DFT results

Nb3WMo3 (space group R3m), +1% biaxial strain in the (0001) plane
functional: PET-OMAD-S (machine-learned potential)
volume: 16.9 Å³/atom

silver palladium oxide (Ag2PdO2) (space group No. 71), +2.4% biaxial strain in the (001) plane
functional: DFT (PBE)
volume: 14.5 Å³/atom
experiment: unstrained Ag2PdO2 (Immm): volume 13.56 Å³/atom (diffraction)

ordered W0.5Mo0.5N (space group No. 156)
functional: DFT (PBE)
volume: 10.2 Å³/atom

tantalum nickel silicide (TaNiSi2) (space group No. 139)
functional: DFT (PBE)
volume: 13.6 Å³/atom